Calculated properties

* Ga2TaSbO8 [Cmmm], temp. 600 K: r²SCAN lattice thermal conductivity κL in the a direction 6.6 W/m-K, κL,b 4.8 W/m-K, LTC along the c-axis 8.3 W/m-K
* BaGa2Te4 [P4/nbm], at 600 K: r2SCAN+rVV10 lattice component of thermal conductivity (κl) 0.95 W/m-K, κL (isotopically pure) 0.96 W/m-K, lattice thermal conductivity of a polycrystal with 100 nm grains 0.75 W/m-K, phonon thermal diffusivity 0.80 mm²/s, volumetric heat capacity at constant volume 1.18 MJ/(m³ K), heat-capacity-weighted anharmonic phonon linewidth as a percentage of frequency 3.2
* diamond-cubic Ge [Fd-3m], temp. 300 K: r²SCAN lattice component of thermal conductivity (κl) 62 W/m-K, κL (isotopically pure) 71 W/m-K, lattice thermal conductivity of a polycrystal with 100 nm grains 20 W/m-K, phonon thermal diffusivity 37 mm²/s, volumetric heat capacity at constant volume 1.68 MJ/(m³ K), heat-capacity-weighted anharmonic phonon linewidth as a percentage of frequency 0.42 [measured: thermal conductivity 0.6 W/(cm K), or 60 W/(m K) (diamond, 300 K)]
* LaScSe3 [Pnma], temp. 600 K: r2SCAN+rVV10 lattice component of thermal conductivity (κl) 0.92 W/m-K, κL (isotopically pure) 0.92 W/m-K, lattice thermal conductivity of a polycrystal with 100 nm grains 0.85 W/m-K, phonon thermal diffusivity 0.55 mm²/s, volumetric heat capacity at constant volume 1.68 MJ/(m³ K), heat-capacity-weighted anharmonic phonon linewidth as a percentage of frequency 4.0
* Na4FePtO6 [C2], at 300 K: r2SCAN+U lattice component of thermal conductivity (κl) 5.2 W/m-K, κL (isotopically pure) 5.2 W/m-K, lattice thermal conductivity of a polycrystal with 100 nm grains 3.8 W/m-K, phonon thermal diffusivity 1.7 mm²/s, volumetric heat capacity at constant volume 3.05 MJ/(m³ K), heat-capacity-weighted anharmonic phonon linewidth as a percentage of frequency 2.1
* scheelite-type EuMoO4, temp. 300 K: r²SCAN lattice component of thermal conductivity (κl) 3.3 W/m-K, κL (isotopically pure) 3.3 W/m-K, lattice thermal conductivity of a polycrystal with 100 nm grains 2.6 W/m-K, phonon thermal diffusivity 1.4 mm²/s, volumetric heat capacity at constant volume 2.34 MJ/(m³ K), heat-capacity-weighted anharmonic phonon linewidth as a percentage of frequency 2.3
* CoVO3 [P-1], temp. 300 K: r2SCAN+U lattice component of thermal conductivity (κl) 9.7 W/m-K, κL (isotopically pure) 9.7 W/m-K, lattice thermal conductivity of a polycrystal with 100 nm grains 6.2 W/m-K, phonon thermal diffusivity 3.1 mm²/s, volumetric heat capacity at constant volume 3.13 MJ/(m³ K), heat-capacity-weighted anharmonic phonon linewidth as a percentage of frequency 2.1
* KPrS2 [R-3m], temp. 300 K: r2SCAN+rVV10 lattice thermal conductivity κL in the a direction 5.3 W/m-K, κL,b 5.3 W/m-K, LTC along the c-axis 2.5 W/m-K
* GaP [P42/mnm], temp. 300 K: r²SCAN lattice component of thermal conductivity (κl) 54 W/m-K, κL (isotopically pure) 56 W/m-K, lattice thermal conductivity of a polycrystal with 100 nm grains 14 W/m-K, phonon thermal diffusivity 31 mm²/s, volumetric heat capacity at constant volume 1.70 MJ/(m³ K), heat-capacity-weighted anharmonic phonon linewidth as a percentage of frequency 0.69 [measured: GaP (F-43m): thermal conductivity 77 W/(m K) (300 K, handbook value)]
* CuZrTiO5 [P212121], temp. 300 K: r²SCAN lattice component of thermal conductivity (κl) 3.5 W/m-K, κL (isotopically pure) 3.5 W/m-K, lattice thermal conductivity of a polycrystal with 100 nm grains 2.7 W/m-K, phonon thermal diffusivity 1.2 mm²/s, volumetric heat capacity at constant volume 2.83 MJ/(m³ K), heat-capacity-weighted anharmonic phonon linewidth as a percentage of frequency 3.1
* Sc2Te3 [P21/m], temp. 600 K: r2SCAN+rVV10 lattice thermal conductivity κL in the a direction 1.3 W/m-K, κL,b 2.3 W/m-K, LTC along the c-axis 1.3 W/m-K
* MgNi2O4 [I41/a], temp. 300 K: r2SCAN+U lattice component of thermal conductivity (κl) 23 W/m-K, κL (isotopically pure) 23 W/m-K, lattice thermal conductivity of a polycrystal with 100 nm grains 12 W/m-K, phonon thermal diffusivity 7.5 mm²/s, volumetric heat capacity at constant volume 3.04 MJ/(m³ K), heat-capacity-weighted anharmonic phonon linewidth as a percentage of frequency 0.92
* PtGeS3 [C2/m], temp. 600 K: r2SCAN+rVV10 lattice component of thermal conductivity (κl) 8.6 W/m-K, κL (isotopically pure) 8.8 W/m-K, lattice thermal conductivity of a polycrystal with 100 nm grains 6.0 W/m-K, phonon thermal diffusivity 4.7 mm²/s, volumetric heat capacity at constant volume 1.85 MJ/(m³ K), heat-capacity-weighted anharmonic phonon linewidth as a percentage of frequency 1.5
* SeS [P1], at 300 K: r2SCAN+rVV10 lattice thermal conductivity κL in the a direction 0.60 W/m-K, κL,b 0.51 W/m-K, LTC along the c-axis 2.3 W/m-K
* Ga2TeSe2 [Cc], temp. 300 K: r2SCAN+rVV10 lattice component of thermal conductivity (κl) 2.9 W/m-K, κL (isotopically pure) 2.9 W/m-K, lattice thermal conductivity of a polycrystal with 100 nm grains 1.7 W/m-K, phonon thermal diffusivity 2.0 mm²/s, volumetric heat capacity at constant volume 1.44 MJ/(m³ K), heat-capacity-weighted anharmonic phonon linewidth as a percentage of frequency 1.3
* Ca3Lu4O9 [R3], temp. 600 K: r²SCAN lattice component of thermal conductivity (κl) 1.9 W/m-K, κL (isotopically pure) 1.9 W/m-K, lattice thermal conductivity of a polycrystal with 100 nm grains 1.6 W/m-K, phonon thermal diffusivity 0.71 mm²/s, volumetric heat capacity at constant volume 2.73 MJ/(m³ K), heat-capacity-weighted anharmonic phonon linewidth as a percentage of frequency 7.5